DFT results

Formula, Symmetry, System, Method, Remark, E_vac − EF [eV], experiment
CuLi2Ge(110), F-43m, slab thickness = 8.5 Å, DFT (PBE), -, 3.94, -
Al2Ru6Nb3Ti(10-10), P-3m1, slab thickness = 7.5 Å, r2SCAN meta-GGA, -, 3.96, -
HfSnSe2Te2, Pm, "sheet, 2 layers", DFT-LDA, doubtful, 5.20, -
L10 PtFe(110), -, slab thickness = 9.5 Å, DFT (PBEsol), -, 4.99, -
B20 CrSi(001), -, slab thickness = 9.1 Å, DFT (PBEsol), doubtful, 4.43, CrSi (P213): work function = 3.47 eV (298 K)
Al2CuCo(010), Cmmm, slab thickness = 5.6 Å, DFT-LDA, -, 4.68, -
B2 AlNi(110), Pm-3m, slab thickness = 8.1 Å, DFT (PBE), -, 4.56, "work function = 4.81 eV (CsCl structure (B2), (110) face, photoemission low-energy cutoff)"
SnCuAg2(010), P21/m, slab thickness = 6.8 Å, DFT (PBEsol), -, 4.51, -
Mn3Sn, P63/mmc, "(0001) surface, 4.2 Å film", vdW-DF-C09, -, 4.44, -
rock-salt BiLu(001), Fm-3m, slab thickness = 12.4 Å, revPBE, -, 3.76, -
Cu3Au-type MnNi3(111), -, slab thickness = 4.0 Å, DFT (PBEsol), -, 4.85, -
ZrHfSe2Te2, Pm, "2D sheet, 2 monolayers", DFT (PBEsol), doubtful, 5.05, -